First-principles data

PET-OMat-S (machine-learned potential) run on hcp Ag [P63/mmc], +2% biaxial strain in the (11-20) plane finished: mean atomic volume = 18.2 Å³ per atom; vs experiment: unstrained Ag (P63/mmc): volume = 17.81 Å³/atom (diffraction)
HSEsol+SOC run on ilmenite-type CaSnO3 finished: mean atomic volume = 13.0 Å³ per atom; vs experiment: volume = 13.29 Å³/atom (diffraction)
vdW-DF-cx run on Hf3Si2 [P4/mbm] finished: mean atomic volume = 17.7 Å³ per atom
PBEsol run on V4MoAl [#123] finished: mean atomic volume = 13.6 Å³ per atom
PBEsol run on Ba2SrB2O6 [#166] finished: mean atomic volume = 14.7 Å³ per atom
PET-OMAD-S (machine-learned potential) run on Cs3K3Br2ClI3 [#8] finished: mean atomic volume = 43.5 Å³ per atom
r2SCAN run on Hf4Ge3C [Pm-3m] finished: mean atomic volume = 18.0 Å³ per atom
r²SCAN+rVV10 run on Cu2CdSnS2Te2 [#42], at 2 GPa finished: mean atomic volume = 24.3 Å³ per atom
PBEsol run on Al4AsBi3 [#160] finished: mean atomic volume = 29.5 Å³ per atom
HSE06 run on Co2Sn3Pb [Fmm2], at 8 GPa finished: mean atomic volume = 17.2 Å³ per atom
r²SCAN+rVV10 run on BaGeF4 [#38] finished: mean atomic volume = 17.6 Å³ per atom
r2SCAN run on MgY3O [Pm-3m] finished: mean atomic volume = 22.6 Å³ per atom